PBEsol run on NaOH [Pbcm] finished: a = 3.093 Å, unit-cell parameter b = 5.999 Å, c = 6.211 Å, theoretical density = 2.305 g/cc, average nearest-neighbour interatomic distance = 1.443 Å, minimum distance from H to its nearest neighbors = 0.988 Å [expt.: NaOH (Cmcm): density 2.03 g/cm³]
PBE+D3(BJ) run on ordered WS1.5Se0.5 [P3m1], -1.2% biaxial strain in the (0001) plane finished: a = 3.146 Å, c = 12.34 Å, theoretical density = 8.520 g/cc, average nearest-neighbour interatomic distance = 2.423 Å, minimum distance from Se to its nearest neighbors = 2.521 Å, maximum distance from Se to its first-shell neighbors = 2.521 Å
PBEsol run on GaSb [P4/mmm], at 6 GPa finished: a = 3.172 Å, c = 4.187 Å, theoretical density = 7.548 g/cc, average nearest-neighbour interatomic distance = 3.068 Å, minimum distance from Ga to its nearest neighbors = 3.068 Å, maximum distance from Ga to its first-shell neighbors = 3.172 Å [expt.: GaSb (F-43m) at ambient pressure: density 5.6 g/cm³ (solid at its melting point)]
LDA run on PbCsClBr2 [P4/mmm] finished: a = 5.789 Å, c = 5.505 Å, theoretical density = 4.818 g/cc, average nearest-neighbour interatomic distance = 3.058 Å
r2SCAN run on NbTiGe2 [Cmmm], -0.5% biaxial strain in the (001) plane finished: a = 3.629 Å, unit-cell parameter b = 4.721 Å, c = 7.619 Å, theoretical density = 7.277 g/cc, average nearest-neighbour interatomic distance = 2.612 Å, minimum distance from Ge to its nearest neighbors = 2.594 Å
PBEsol run on TaAlS4 [Cmmm] finished: a = 8.010 Å, unit-cell parameter b = 8.455 Å, c = 3.439 Å, theoretical density = 4.794 g/cc, average nearest-neighbour interatomic distance = 2.367 Å, minimum distance from S to its nearest neighbors = 2.320 Å
PBEsol run on Nb2Pd3Se8 [Pbam] finished: a = 10.76 Å, unit-cell parameter b = 15.05 Å, c = 3.544 Å, theoretical density = 6.580 g/cc, average nearest-neighbour interatomic distance = 2.467 Å, minimum distance from Se to its nearest neighbors = 2.422 Å
PBEsol run on NiCoGeSi [P2_1] finished: a = 4.505 Å, unit-cell parameter b = 4.526 Å, c = 4.518 Å, theoretical density = 7.874 g/cc, average nearest-neighbour interatomic distance = 2.335 Å, angle between the a and c axes of the conventional cell = 90.79 deg
rev-vdW-DF2 run on GeSb2SeTe3 [R3m], -1.6% biaxial strain in the (0001) plane finished: a = 4.162 Å, c = 39.84 Å, theoretical density = 6.483 g/cc, average nearest-neighbour interatomic distance = 2.934 Å, minimum distance from Se to its nearest neighbors = 2.844 Å, maximum distance from Se to its first-shell neighbors = 2.844 Å
PBE run on HfZr3C4 [C2/m] finished: a = 11.01 Å, unit-cell parameter b = 3.320 Å, c = 5.749 Å, theoretical density = 8.028 g/cc, average nearest-neighbour interatomic distance = 2.340 Å, angle between the a and c axes of the conventional cell = 100.0 deg
PBEsol run on Mn6ZnGaC2 [P4/mmm] finished: a = 3.770 Å, c = 7.592 Å, theoretical density = 7.521 g/cc, average nearest-neighbour interatomic distance = 2.041 Å
PBEsol run on GeSi7 [Pmm2], at 1 GPa finished: a = 3.852 Å, unit-cell parameter b = 7.703 Å, c = 5.429 Å, theoretical density = 2.775 g/cc, average nearest-neighbour interatomic distance = 2.349 Å, minimum distance from Ge to its nearest neighbors = 2.379 Å
PBEsol run on Sn3GeSi2N8 [Pm], +2% biaxial strain in the (001) plane finished: a = 8.293 Å, unit-cell parameter b = 3.234 Å, c = 8.191 Å, theoretical density = 5.151 g/cc, average nearest-neighbour interatomic distance = 1.849 Å, minimum distance from Sn to its nearest neighbors = 1.980 Å
PBEsol run on SnPtMgLi [F-43m] finished: a = 6.415 Å, theoretical density = 8.681 g/cc, average nearest-neighbour interatomic distance = 2.778 Å [expt.: a = 6.397 Å (diffraction)]
PBE run on PdCs2I2F4 [C2/m], -1.2% biaxial strain in the (010) plane finished: a = 10.75 Å, unit-cell parameter b = 7.379 Å, c = 8.714 Å, theoretical density = 4.165 g/cc, average nearest-neighbour interatomic distance = 2.403 Å, minimum distance from I to its nearest neighbors = 2.858 Å
r2SCAN run on Pb5C3Ge2 [P3m1] finished: a = 3.766 Å, c = 19.38 Å, theoretical density = 8.488 g/cc, average nearest-neighbour interatomic distance = 2.448 Å, minimum distance from C to its nearest neighbors = 2.283 Å, maximum distance from C to its first-shell neighbors = 2.316 Å